tetragonal CsO4Rb2Rh in #119
functional: r2SCAN
volume: 21 Å³/atom

tetragonal NiRu2W in #123
functional: rMS-RPBEl
density of states within about 0.2 eV of the Fermi level: 0.510 states/eV per atom
mean Fermi velocity: 5.004 10⁵ m/s

orthorhombic MgPbSe2 in #26
functional: HSE06
lattice constant a: 4.300 Å
lattice constant b: 9.121 Å
lattice constant c: 6.453 Å
density: 5.111 g/cm³
mean distance to the nearest neighbour: 2.646 Å

Ga8P7As in Fmm2
functional: SCAN0
calculated band gap: 3.0 eV

rhombohedral F6HgW in #148
functional: PBEsol
onset of strong absorption (10 per μm): 1.511 eV
reflectance at 589 nm: 3.151 %
refractive index at 589 nm: 1.432
extinction coefficient at 589 nm: 0.000
refractive index at 193 nm: 0.701
extinction coefficient at 193 nm: 1.034

monoclinic Co2CuFeGe8La4 in #8
functional: HSE06
volume: 19 Å³/atom

triclinic C2F6Hg2O6S2 in #2, external pressure of 1.5 GPa
functional: r2SCAN+D3(BJ)
volume: 13 Å³/atom
expt.: C2F6Hg2O6S2 (P-1) at ambient pressure: volume 15.53 Å³/atom (diffraction)

AuIn in Pnma, +2.4% uniaxial strain along [100]
functional: rev-vdW-DF2
calculated band gap: 0.0 eV
expt.: unstrained AuIn (phase not stated): band gap 0 eV (a metal, no gap)

monoclinic C2HfN2Nb2Ta in #12
functional: HSE12s
calculated band gap: 0.0 eV

monoclinic N6Zn in #5, (001)-plane biaxial strain: -3%, cell clamped out of plane
functional: HSE06
remark: doubtful
mean electron mass: 1.29 m_e

In4AlN3As2 in Cm
functional: PET-OMAD-S (machine-learned potential)
bulk modulus: 95 GPa

L12 Ir3Zr in #221
functional: r2SCAN
volume: 16 Å³/atom
expt.: volume 15.33 Å³/atom (diffraction)

MoNb2WSe8 in Pmm2
functional: OFR2
remark: doubtful: it includes the strain energy of another functional's geometry
energy of formation: -0.8 eV/atom

CsCl-type neptunium monoarsenide in #221
functional: PET-OMat-S (machine-learned potential)
bulk modulus: 87 GPa
expt.: NpAs (Fm-3m): bulk modulus 70 GPa (high-pressure X-ray diffraction)

TiPt2Se3Te3 in P3m1
functional: rev-vdW-DF2
density of states within about 0.2 eV of the Fermi level: 0.460 states/eV per atom

rhombohedral Mn3MoNb2 in #166
functional: SevenNet-0 (machine-learned potential)
elastic constant C44: 41.16 GPa
Poisson's ratio (Hill average): 0.403
longitudinal speed of sound in a polycrystal: 5.413 km/s
transverse speed of sound in a polycrystal: 2.184 km/s
elastic Debye temperature: 302.3 K

orthorhombic AlAsGaP in #25, (001) in-plane biaxial strain of -1%
functional: PET-MAD-S 1.6 (machine-learned potential)
volume: 21 Å³/atom

orthorhombic Ag2Te3 in #71
functional: HSE06
density of states within about 0.2 eV of the Fermi level: 0.214 states/eV per atom

monoclinic GeN2Na2 in #12
functional: PBEsol
bulk modulus: 40 GPa

monoclinic Mn2S6Ta in #12, nonmagnetic calculation
functional: vdW-DF-cx
density of states within about 0.4 eV of the Fermi level: 0.914 states/eV per atom

trigonal Co2Cu3In5 in #156
functional: r2SCAN
lattice constant a: 3.109 Å
lattice constant c: 21.33 Å
density: 8.210 g/cm³
mean distance to the nearest neighbour: 2.659 Å
shortest distance from Cu to its first shell of neighbours: 2.442 Å
longest distance from Cu to its first shell of neighbours: 2.712 Å

wurtzite mercury(II) sulfide in #186
functional: RPA@r2SCAN
remark: doubtful: it includes the strain energy of another functional's geometry
energy of formation: -0.2 eV/atom
expt.: HgS (phase not stated): formation enthalpy -58.2 kJ/mol, or -0.302 eV/atom (298 K)

CdScPS in R3m, on the lattice of CdInPS
functional: PBEsol
shear modulus (Hill average): 12.09 GPa
Young's modulus (Hill average): 34.05 GPa
elastic constant C11: 78.98 GPa
elastic constant C12: 50.96 GPa
elastic constant C13: 50.38 GPa

hexagonal Fe6Ge4Si2Ti in #191
functional: LDA
remark: doubtful: the cells may be in different spin or electronic states, so their differences needn't come from the stated change
density of states within about 0.4 eV of the Fermi level: 1.331 states/eV per atom
largest spin moment on one atom: 0.993 μB

trigonal BaHfN2O8 in #164
functional: SCAN
onset of strong absorption (10 per μm): 5.083 eV
reflectance at 589 nm: 8.802 %
refractive index at 589 nm: 1.844
extinction coefficient at 589 nm: 0.000
refractive index at 193 nm: 2.357
extinction coefficient at 193 nm: 0.368

tetragonal CaNi2Sb2 in #139, lattice parameters set to SrNi2Sb2 values
functional: PBEsol
density of states within about 0.2 eV of the Fermi level: 0.488 states/eV per atom

orthorhombic As7Lu2SbSc6 in #44
functional: r2SCAN
lattice constant a: 7.917 Å
lattice constant b: 11.16 Å
lattice constant c: 7.900 Å
density: 6.025 g/cm³
mean distance to the nearest neighbour: 2.751 Å
shortest distance from Sb to its first shell of neighbours: 2.826 Å

orthorhombic Fe6MnPt in #25, lattice parameters set to MnFe6Ni values
functional: r2SCAN
net moment: 2.5 μB/atom

PbSb2O6-type manganese(II) antimonate
functional: PBEsol+DMFT
largest lasting moment of a d shell in the paramagnet: 4.875 μB
largest instantaneous moment of a d shell: 4.888 μB

trigonal Cl6InPbSc in #149
functional: LDA
calculated smallest direct gap: 2.818 eV

orthorhombic Fe3MnNi3Pt in #44
functional: optPBE-vdW
density of states within about 0.2 eV of the Fermi level: 0.989 states/eV per atom
spin polarisation near the Fermi level: 6.22 %
largest spin moment on one atom: 2.667 μB

orthorhombic Ca3Y in #65, external pressure of 4 GPa
functional: GAM
volume: 34 Å³/atom